Computed values

HSE06+D3(BJ) predicts that Mo3S5Se (P3m1) has a volume of 16.9 Å³/atom. OFR2 gives ordered ScTe₀.₅S₀.₅ (#194) (ε_biax = -2.4% in the (0001) plane) a volume of 20.0 Å³/atom. SevenNet-l3i5 (machine-learned potential) gives MgYPdAu (F-43m) a volume of 20.2 Å³/atom. PBEsol gives Na₂Cu₂ZrTe₄ (sodium copper zirconium telluride) (#12) a volume of 24.8 Å³/atom. PBEsol predicts that B1 Cl1 Mg2 N2 (#15) has a volume of 14.9 Å³/atom. Experiment gives B1 Cl1 Mg2 N2 (Pbca) a volume of 14.26 Å³/atom (diffraction). BEEF-vdW predicts that chalcopyrite MgSiP2 (I-42d) has a volume of 21.1 Å³/atom. In the lab, it shows a volume of 20.65 Å³/atom (diffraction). PET-MAD-S 1.6 (machine-learned potential) predicts that TaNbTiSi6 (P2) has a volume of 14.2 Å³/atom. PBEsol gives ordered CdS₀.₅Se₀.₅ (#122) a volume of 26.3 Å³/atom. r2SCAN+SOC predicts that Zr₃Pd₄Bi₂As₂ (zirconium palladium bismuth arsenide) (#121) has a volume of 22.2 Å³/atom. AM05 gives Mg5S4Te (I-4) a volume of 24.6 Å³/atom. r²SCAN gives SrRhGa (P4/nmm) a volume of 23.9 Å³/atom. PBEsol predicts that O5 S1 W2 (#99) (ε_biax = +1.5% in the (110) plane) (remark: doubtful: it relaxed to a cell whose proportions differ from the given one's by over 8%) has a volume of 18.3 Å³/atom. PBEsol predicts that Ti₃Co₂Cu intermetallic (#123) (ε_biax = -1.5% in the (001) plane) has a volume of 13.0 Å³/atom. WC predicts that As1 Cu1 In2 Se2 (#119) (ε_biax = +3% in the (001) plane) has a volume of 26.5 Å³/atom. PBE0 gives Hg2 Se1 Te2 Zn1 (#156) a volume of 31.1 Å³/atom. PBEsol predicts that In2Al2N3P (C2) has a volume of 14.7 Å³/atom.